[HISS] Re₂SSeTe₂ [P1̄], ultrathin sheet, 2 layers: calculated smallest direct gap = 1.733 eV, hole mass (harmonic mean over directions) = 1.434 m_e
[PBEsol+D3(BJ)] ordered Hg₀.₅Zn₀.₅O [I4̄2d], (110) slab, 5.3 Å film: calculated smallest direct gap = 1.471 eV
[hybrid DFT (HSE06)] AlBiS₂ [R3̄m], (112̄0) slab, 10.5 Å film: calculated smallest direct gap = 1.181 eV
[HISS] Ca3Al2O6 [I4/mmm], (101) surface, 3.6 Å film: calculated smallest direct gap = 5.342 eV
[hybrid DFT (HSE06)] Ca3N2 [P-3m1], (11-20) surface, 9.6 Å film: calculated smallest direct gap = 1.306 eV; vs experiment: bulk Ca3N2 (α, anti-bixbyite, Ia-3): band gap = 1.55 eV
[GW (G0W0@PBEsol)] BaKSb [P6₃/mmc], (112̄0) slab, 6.0 Å film: calculated smallest direct gap = 0.883 eV
[BLYP] Al₂O₃ [P2₁/c], (001) slab, 10.1 Å film: calculated smallest direct gap = 3.077 eV; vs experiment: bulk Al2O3 (α, R-3c): band gap = 8.7 eV (single crystal)
[hybrid DFT (HSE06)] Cd₃STe₂ [Imm2], (100) slab, 11.1 Å film: calculated smallest direct gap = 2.176 eV
[hybrid DFT (HSE06)] BiCl₆CsPb [P312], (112̄0) slab, 14.6 Å film: calculated smallest direct gap = 4.554 eV
[DFT (r2SCAN)] BaCaSn, slab cut parallel to the (001) plane, about 10 Å thick, with Sr for the outermost Ba: calculated smallest direct gap = 0.595 eV
[DFT (LDA)] BrF₂KPb [Cmcm]: calculated smallest direct gap = 3.897 eV
[DFT (r2SCAN)] Cd2HgS3 [Cmc21], (100) surface, 12.4 Å film: calculated smallest direct gap = 1.573 eV
[DFT (LDA)] Al₂In₂PSb₃ [Cm], (010) slab, 8.7 Å film: calculated smallest direct gap = 1.229 eV
[r2SCAN+rVV10] AlCuSe₂ [R3m], (112̄0) slab, 7.9 Å film: calculated smallest direct gap = 1.560 eV; vs experiment: bulk AlCuSe2 (chalcopyrite, I-42d): band gap = 2.7 eV (298 K)
[HISS] Cd₂MgO₄Zn [C2/m], (010) slab, 4.7 Å film: calculated smallest direct gap = 1.278 eV
[hybrid DFT (HSE06)] orthorhombic AgInSe₂, (010) slab, 17.1 Å film: calculated smallest direct gap = 1.540 eV; vs experiment: bulk AgInSe2 (chalcopyrite, I-42d): band gap = 1.24 eV (300 K)
[HSE12s] InPS2Se2 [C2]: calculated smallest direct gap = 3.013 eV
[AM05] CdMg₂Te₅Zn₂ [I4̄m2], (100) slab, 8.9 Å film: calculated smallest direct gap = 2.043 eV
[HSE12s] Ag₂O₃Te [P2₁/c]: calculated smallest direct gap = 3.542 eV
[hybrid DFT (HSE06)] BrI₂Na₃ [Immm], (100) slab, 11.0 Å film: calculated smallest direct gap = 4.240 eV
[HSE06+D3] Se₂Sn [R3̄m], ultrathin sheet, 2 layers: calculated smallest direct gap = 1.696 eV; vs experiment: bulk Se2Sn (P-3m1): smallest direct gap = 1.62 eV (optical measurement)
[HISS+SOC] AlAsInSb [P3m1], (112̄0) slab, 10.8 Å film: calculated smallest direct gap = 1.714 eV
[DFT (r2SCAN)] Ag₂GeS₃ [P2₁/c], (010) slab, 9.7 Å film: calculated smallest direct gap = 1.846 eV; vs experiment: bulk Ag2GeS3 (Cmc21): smallest direct gap = 2.13 eV (powder, UV-vis diffuse reflectance)
[HSE06+D3] GaTe [R3̄m]: calculated smallest direct gap = 1.246 eV; vs experiment: GaTe (P63/mmc): smallest direct gap = 1.45 eV (film, optical transmission)